Simulation summary

Crystal & Space group & Case & observed & Theory & Volume [Å³ per atom] \\
\hline
rock-salt tin monosulfide & Fm-3m & - & volume 24.39 Å³/atom (diffraction) & PET-MAD-S 1.6 (machine-learned potential) & 25 \\
RbKCuBr4 & I-4m2 & - & - & PET-OMat-S (machine-learned potential) & 40 \\
NbCrAlC & P6_3mc & - & - & GGA-PBE & 13 \\
ordered Sn0.3Ge0.3Si0.4 & Imm2 & - & - & GGA-PBE & 26 \\
SnSi5C6 & Cm & - & - & SevenNet-l3i5 (machine-learned potential) & 11 \\
Co2TiAg & Pmm2 & - & - & GGA-PBEsol & 13 \\
CrSSe & P3m1 & biaxially strained by -4.5% in the (0001) plane & - & rev-vdW-DF2 & 18 \\
CaFe2Nb2O9 & Cmc21 & - & - & PBE+U & 13 \\
Ga5InAs6 & P3m1 & - & - & PET-OMat-S (machine-learned potential) & 25 \\
zinc-blende scandium nitride & F-43m & - & ScN (Fm-3m): volume 10.94 Å³/atom (diffraction) & r²SCAN & 14 \\
W3MoO12 & P4/mmm & at 3 GPa & - & PET-OMat-S (machine-learned potential) & 14 \\
Ba2ZrPbO6 & P4/mmm & +2% axial strain in the [001] direction & - & r²SCAN & 15 \\